1T-NbS2 by r²SCAN (remark: doubtful: it includes the strain energy of another functional's geometry) => formation energy -1.2 eV per atom [measured: NbS2 (phase not stated): formation enthalpy -356 kJ/mol, or -1.23 eV/atom (298.15 K)]
C2H7NS (Cc) by TASK => harmonic mean of the directional hole effective masses 1.566 m₀
tetragonal Ba2TiO3F2 (P4/nmm) by vdW-DF-C09 => calculated min. direct gap 2.918 eV
Ba4Au2BiP (Pmmm) by PBEsol => atomic volume 31 Å3/atom
trigonal TiSnTaS6 (P3m1) by r2SCAN+D3(BJ) => calculated density 4.864 g/cm^3, average distance from each atom to its closest neighbor 2.481 Å, lattice constant a 3.481 Å, unit cell dimension c 17.56 Å, average of the 3 shortest interatomic distances from the S site 2.482 Å
C14 Laves phase TiCr2, ε_biax = -3% in the (0001) plane by PET-OMat-S (machine-learned potential) => atomic volume 13 Å3/atom [measured: unstrained TiCr2 (P63/mmc): volume 14.05 Å³/atom (diffraction)]
monoclinic GaAlBP3 (Cm) by SevenNet-0 (machine-learned potential) => Debye temperature ΘD from the average sound velocity 439.7 K
triclinic Sb3As5O14 (P-1) by PBEsol => atomic volume 14 Å3/atom